Simulation summary

Task: estimate the PET-OMat-S+D3(BJ) (machine-learned potential) result for HfZrS4 (P21/m).
Answer: E_form -1.69 eV per atom

Q: What does optB86b-vdW give for a (110) film of PdZnAl (about 8 Å thick, with Ag for the outermost Zn)?
A: The E_vac − EF is 4.52 eV.

Task: estimate the r2SCAN result for substitutional oxygen on the nitrogen site (site 2 of 4) in Sc5AlN6 (P2/m) (1 in 12).
Answer: calculated largest energy gap near the Fermi level 0.707 eV and calculated HOMO-LUMO energy gap ΔEHL 0.000 eV

Q: What does PBEsol give for hexagonal diamond tin?
A: The calculated electronic band gap is 0.00 eV.
As measured, Sn (α, Fd-3m) has a band gap of 0.0 eV (0 K).

Task: estimate the PBE result for the (111) surface plane of TeS3 (Im-3m) (8.0 Å film).
Answer: γ_surf 0.02 J m-2

Task: estimate the PET-MAD-S 1.6+D3(BJ) (machine-learned potential) result for a sheet of Zr3Cl4F2 (remark: doubtful: the cell and its end members may not have kept one structure).
Answer: alloy formation energy referenced to the corresponding ZrCl2 and ZrF2 sheets -35.75 meV atom⁻¹

Q: What does PBEsol give for the (111) surface plane of tellurium (Te) (Pm-3m) (7.3 Å film)?
A: The E_vac − EF is 4.61 eV.
Measurements on Te (phase not stated) find a work function of 4.95 eV (listed as electronic, not thermal, work function).

Task: estimate the PBEsol result for substitutional sulfur on the nitrogen site in molybdenum mononitride (MoN) (P63/mmc) (1 in 16).
Answer: lattice constant a 2.859 Å, c-axis lattice parameter 11.41 Å, average nearest-neighbor distance at the 6-coordinate dopant site 2.293 Å and relative change in volume per atom 2.785 %

Task: estimate the AM05 result for GaAlO3 (Cm).
Answer: calculated largest energy gap near the Fermi level 3.213 eV and calculated HOMO-LUMO energy gap ΔEHL 3.213 eV
As measured, GaAlO3 (alloy, R-3c) has a band gap of 6.45 eV (film, XPS energy-loss onset).

Q: What does vdW-DF give for a sheet of TiSSe (P3m1) (4 layers)?
A: The E_vac − EF is 5.59 eV.

Q: What does PBE give for the (010) surface plane of IrCo2Al (Immm) (8.2 Å film)?
A: The density of states N(E) averaged over approximately EF ± 0.2 eV is 1.064 states/eV per atom, the spin polarization near the Fermi level is -48.81 % and the largest atomic spin magnetic moment is 1.649 Bohr magnetons.

Task: estimate the SevenNet-l3i5 (machine-learned potential) result for SnGeSiN4 (P21/m) (remark: without LO-TO splitting).
Answer: highest-frequency Γ mode without LO–TO splitting 925 cm-1

Q: What does PBE give for the (0001) surface plane of dhcp cobalt (6.1 Å film)?
A: The average nearest-neighbour interatomic distance is 2.454 Å, the film thickness measured between the outermost atomic centers is 3.972 Å and the minimum interatomic distance is 2.454 Å.

Q: What does revTPSS give for copper (Cu)?
A: The density of states N(E) averaged over approximately EF ± 0.4 eV is 0.326 states/eV per atom.

Task: estimate the AM05 result for CoCu3 (Pm-3m).
Answer: largest atomic spin magnetic moment 1.410 Bohr magnetons

Task: estimate the rev-vdW-DF2 result for the neutral germanium self-interstitial in 6H-germanium carbide (36-atom cell, C-rich) (remark: doubtful: it includes the strain energy of another functional's geometry).
Answer: defect formation energy 7.33 eV